DFT results

NaScS2 (sodium scandium sulfide) in Fd-3m
functional: DD-r2SCANH
computed bandgap energy: 3.05 eV

CsRbO (cesium rubidium oxide) in R-3m
functional: rev-vdW-DF2
area-normalized exfoliation energy: 8.4 meV/Å^2

K15Pb2 intermetallic in I4/mmm
functional: r2SCAN
E_f: -0.06 eV atom⁻¹

PuB12 (plutonium boride) in Fm-3m
functional: r2SCAN
site magnetic moment (max.): 4.24 Bohr magnetons
μ_0M_s: 0.50 T
magnitude of the spin polarization at the Fermi level: 17 %
lowest energy among non-FM spin configurations, referenced to FM: 103 meV per magnetic atom

rhombohedral AgBiSe2
functional: HSE06
computed bandgap energy: 0.71 eV
lab value: AgBiSe2 (P-3m1): band gap = 0.6 eV (at an unstated temperature)

Rb2Mn7S8 (rubidium manganese sulfide) in C222
functional: PBE
theoretical density: 3.44 g/cm³
energy relative to competing phases: 12 meV/atom
crystal binding energy relative to isolated atoms: 3.93 eV atom⁻¹

MoAl9 intermetallic in P6_3/m
functional: r2SCAN
theoretical density: 3.24 g/cm³
energy relative to competing phases: 221 meV/atom
crystal binding energy relative to isolated atoms: 3.73 eV atom⁻¹
density of states at the Fermi level: 0.43 per eV per atom

Na4NiSbO6 in C2, double counting: following, kelvin: 600
functional: PBEsol+DMFT at 600 K, paramagnetic
DMFT band gap in the paramagnetic phase: 0.3 eV
largest long-time local moment (z component, paramagnetic DMFT): 1.0 Bohr magnetons
max. local √⟨m_z²⟩ (DMFT): 1.38 Bohr magnetons